monoclinic Mo4WAl (C2/m)
functional: PBEsol
average volume per atom: 15.2 Å³ per atom

Ga2SeS (R3m)
functional: LDA
average volume per atom: 22.1 Å³ per atom

AgF (P63/mmc)
functional: PET-MAD-S 1.6 (machine-learned potential)
average volume per atom: 14.3 Å³ per atom
experiment: AgF (Fm-3m): volume 14.89 Å³/atom (diffraction)

orthorhombic CaAg2Sn (Pmmn)
functional: PET-OMat-S (machine-learned potential)
remark: doubtful: it relaxed to a cell whose proportions differ from the given one's by over 8%
average volume per atom: 23.2 Å³ per atom

monoclinic Ti7FeCo5 (Cm)
functional: SevenNet-0 (machine-learned potential)
average volume per atom: 13.5 Å³ per atom

hexagonal Nb2IrCo3 (P63/mmc)
functional: r2SCAN
average volume per atom: 13.3 Å³ per atom

YTlSeTe (P-6m2)
functional: HSE06
average volume per atom: 31.9 Å³ per atom

tetragonal ScTiCu4Al2 (I41/amd)
functional: r2SCAN
average volume per atom: 14.0 Å³ per atom